cubic MgHfIrZn (space group F-43m, #216) | r²SCAN | formation energy from the elements: -0.54 eV/atom
orthorhombic Ta<sub>4</sub>Pd<sub>5</sub>Au (space group Cmmm, #65) | GGA-PBEsol | K<sub>0</sub>: 215 GPa
hexagonal silver trifluoride (space group P6<sub>3</sub>22, #182) | r2SCAN+D3(BJ)+SOC | volume: 13.5 Å³ per atom
Be2SbN3 (space group Cmc21), at 10 GPa | r²SCAN | ε<sub>s</sub>: 10.8
pyrite-type magnesium peroxide, -1.5% biaxial strain in the (001) plane | MACE-MPA-0 (machine-learned potential) | energy difference ΔE with respect to the unstrained lattice: 2.922 meV atom⁻¹ | mean in-plane stress (negative in compression): -3.210 GPa
rhombohedral barium fluorosilicate (space group R-3m, #166), +3% uniaxial strain along [0001] | r²SCAN | energy difference ΔE with respect to the unstrained lattice: 3.953 meV atom⁻¹ | axial stress under uniaxial loading (tensile positive): 3.042 GPa
Sn2Si2CGe3 (space group Amm2), at 2 GPa | MS-PBEl | density of states within about 0.2 eV of the Fermi energy: 0.121 states/eV per atom
GaBiS3 (space group P21/m) | PBE0 | volume: 24.4 Å³ per atom
rhombohedral Be<sub>2</sub>Zn<sub>3</sub>Se<sub>4</sub>Te (space group R3m, #160), -3% biaxial strain in the (11-20) plane | HSE06 | perpendicular strain ε<sub>⊥</sub> along the (11-20) normal: 2.219 %
tetragonal AgAl<sub>3</sub>P<sub>2</sub>Se<sub>2</sub> (space group P-4m2, #115) | r²SCAN | volume: 22.5 Å³ per atom
Ba2TlVO6 (space group Fm-3m) | GGA-PBEsol | K<sub>0</sub>: 138 GPa
orthorhombic CoNiAl<sub>2</sub> (space group Pmc2<sub>1</sub>, #26) | r²SCAN | formation energy from the elements: -0.41 eV/atom
CsSnF3 (space group R3c) | GGA-PBEsol | volume: 22.3 Å³ per atom; vs experimental value: CsSnF3 (P21/c): volume 22.72 Å³/atom (296 K, diffraction)
trigonal IrPt<sub>2</sub>Al<sub>2</sub> (space group P-3m1, #164), at 5 GPa | GGA-PBEsol | volume: 14.7 Å³ per atom
MgCuGa (space group I4mm) | GGA-PBEsol | frequency of the lowest Γ-point optical mode (negative values denote imaginary frequencies): 157.5 cm-1
rhombohedral CaMnF<sub>6</sub> (space group R-3m, #166) | GW (G₀W₀@HSE06) | calculated band gap: 7.67 eV
monoclinic Cd<sub>3</sub>ZnS<sub>3</sub>Te (space group Pm, #6), +1% biaxial strain in the (010) plane | HSE06 | frequency of the lowest Γ-point optical mode (negative values denote imaginary frequencies): 45.58 cm-1
C54 niobium disilicide | HSE06 | volume: 14.5 Å³ per atom; vs experimental value: NbSi2 (P6222): volume 14.60 Å³/atom (diffraction)
Li6BiSb (space group P4/mmm), 1 + 1 superlattice | GGA-PBEsol | K<sub>0</sub>: 32 GPa
Cu2SnSiP4 (space group I-4) | r2SCAN+D3(BJ) | volume: 19.0 Å³ per atom
rhombohedral BiAs<sub>3</sub>S<sub>2</sub>Te<sub>4</sub> (space group R3m, #160) | r2SCAN+D3(BJ)-ATM | formation energy from the elements: -0.06 eV/atom
tetragonal NbAu<sub>3</sub> (space group P4/mmm, #123) | HISS | density of states within about 0.2 eV of the Fermi energy: 0.436 states/eV per atom | mean carrier speed at the Fermi energy: 7.804 10⁵ m/s | arithmetic mean of the Voigt and Reuss shear moduli: 48.72 GPa | Young's modulus (Voigt–Reuss–Hill average): 133.4 GPa | elastic modulus C<sub>11</sub>: 235.3 GPa | elastic modulus C<sub>12</sub>: 123.5 GPa
tetragonal HfRh<sub>2</sub>Cu (space group P4/mmm, #123) | optPBE-vdW | Debye characteristic temperature from elastic data: 344.9 K
PtAgCu2 (space group Cmmm) | HISS (remark: without LO-TO splitting) | highest phonon wavenumber at q = 0 (without LO–TO splitting): 226 cm-1